r²SCAN predicts that Ag2HfSe3 in C2/m (at 3 GPa) has an average volume per atom of 22.3 Å^3/atom.

GGA-PBEsol gives Ru3GaGe2 in #191 an average volume per atom of 16.4 Å^3/atom.

r²SCAN predicts that BaAu2SiS3Se in #1 (P1 ordered phase, 40% dissimilar pairs) has an average volume per atom of 25.5 Å^3/atom.

GGA-PBEsol predicts that Ba4NiAgO8 in Cmmm (-1% uniaxial strain along [100]) has an average volume per atom of 14.9 Å^3/atom.

PET-OMat-S (machine-learned potential) predicts that NbRu4Mo5 in #123 has an average volume per atom of 15.4 Å^3/atom.

TPSS gives B8 aluminum arsenide an average volume per atom of 18.3 Å^3/atom. Experiment gives AlAs (F-43m) a volume of 22.67 Å³/atom (diffraction).

r²SCAN gives Nb3Si5C8 in #156 an average volume per atom of 11.8 Å^3/atom.

MS-PBEl predicts that Ba2MoWO6 in #225 has an average volume per atom of 13.7 Å^3/atom.

PET-OMAD-S (machine-learned potential) gives wolframite-type gallium tantalate ((010)-plane biaxial strain: -2%) an average volume per atom of 10.4 Å^3/atom.

MACE-MPA-0 (machine-learned potential) predicts that Yb2Eu2Bi2O in #139 ((001)-plane biaxial strain: +4.5%) has an average volume per atom of 29.8 Å^3/atom.

r²SCAN predicts that Cs2CuCl3Br in #107 has an average volume per atom of 31.4 Å^3/atom.

MACE-MPA-0 (machine-learned potential) predicts that ScCr5 in #12 has an average volume per atom of 13.1 Å^3/atom.

GGA-PBEsol gives H-type lanthanum disilicate in #2 (+1.6% uniaxial strain parallel to [010]) an average volume per atom of 13.1 Å^3/atom. In experiments on unstrained La2Si2O7 (P-1), the volume is 13.17 Å³/atom (diffraction).

r²SCAN predicts that Cs2NaLi2Br5 in #12 has an average volume per atom of 32.5 Å^3/atom.

r²SCAN predicts that Hg2SnS2Te in #139 (3 GPa) has an average volume per atom of 23.9 Å^3/atom.

DFT-LDA predicts that MgHg3S4 in R3m (+3% biaxial strain in the (11-20) plane) has an average volume per atom of 24.7 Å^3/atom.